Compound & Symmetry & System & Method & Intrinsic resistivity at 300 K [μΩ cm] & experiment \\
\hline
Mg2PtSi & P63/mmc & on the lattice of Mg2PtAl & r2SCAN meta-GGA & 15 & - \\
TaWMo2As4 & Amm2 & fixed TaWMo2P4 cell & r2SCAN meta-GGA & 19 & - \\
Mg4LaGa3 & P4/mmm & - & r2SCAN meta-GGA & 16 & - \\
Pd2CuAl4 & P4/mmm & - & r2SCAN meta-GGA & 7 & - \\
Zr4N2TeSe & P-6m2 & - & r2SCAN meta-GGA & 35 & - \\
WPt3 & P63/mmc & - & r2SCAN meta-GGA & 23 & - \\
Mo2RhAl9 & P312 & - & DFT (PBEsol) & 46 & - \\
Ca2AgZn & P4/mmm & - & r2SCAN meta-GGA & 13 & - \\
RuNi3Si8 & Pm-3m & - & r2SCAN meta-GGA & 15 & - \\
TiV2Au & F-43m & fixed TiV2Ir cell & r2SCAN meta-GGA & 42 & - \\
ScV2B6 & P6/mmm & - & r2SCAN meta-GGA & 11 & - \\
MoPd2 & Cmcm & - & DFT (PBEsol) & 16 & - \\
Nb2TaMo & Cmm2 & - & DFT (PBEsol) & 12 & - \\
V3Si & P4/mmm & - & DFT (PBEsol) & 40 & V3Si (Pm-3n): resistivity 70 μΩ cm (295 K, approximate value) \\
MgCuGa & P-62m & on the lattice of MgCuAl & r2SCAN meta-GGA & 12 & - \\
NiAu3 & P63/mmc & - & DFT (PBEsol) & 5 & - \\